| compound | symmetry | system | method | remark | result | measured |
|---|---|---|---|---|---|---|
| RbYS2 | R-3m, No. 166 | keeping the CsYS2 lattice | PBE0-1/3 | - | computed band gap 4.61 eV | RbYS2 (R-3m): band gap = 4.04 eV (doped, band edge in photoluminescence excitation) |
| Ga2Al3P4As | Imm2, No. 44 | -1.2% (010) biaxial strain | TASK | - | computed band gap 2.25 eV | - |
| PNO | I2_12_12_1, No. 24 | [100] axis strained uniaxially by -0.8% | RS-DDH | - | computed smallest valence-to-conduction band gap at the same k-point 8.644 eV | - |
| Zr4PdAg | P4/mmm, No. 123 | - | r²SCAN | - | lattice parameter along the a axis 3.296 Å; cell parameter along the c axis 11.42 Å; ρ_calc 7.753 g/cc; average nearest-neighbor distance 2.959 Å; mean bond length at the Pd site for 8-fold coordination 2.900 Å | - |
| Cs2MoOF5 | I4mm | -3.6% biaxial strain in the (001) plane, other dimensions held | HSE | - | computed band gap 3.26 eV | - |
| AlSn3Cu2 | Fmm2 | -3.6% uniaxial strain along [010] | HSE | - | mean atomic volume 19.2 Å^3/atom | - |
| SrSnSe2 | R-3m, No. 166 | - | DFT-LDA | - | computed smallest valence-to-conduction band gap at the same k-point 0.936 eV | - |
| InGa4PAs4 | Cm, No. 8 | - | PET-OMAD-S (machine-learned potential) | - | incompressibility 63 GPa | - |
| Y4Au3Zn | P4/mmm | - | vdW-DF3-opt1 | - | mean atomic volume 22.3 Å^3/atom | - |
| K2RbSc3S6 | Cm, No. 8 | - | GGA-PBEsol | doubtful | CBM effective mass 0.76 m_0 | - |
| BaPb2F6 | Immm, No. 71 | 10 GPa | r2SCAN0 | - | computed band gap 6.57 eV | - |
| MgCdS2 | Pm, No. 6 | - | GGA-PBEsol | - | mean atomic volume 25.2 Å^3/atom | - |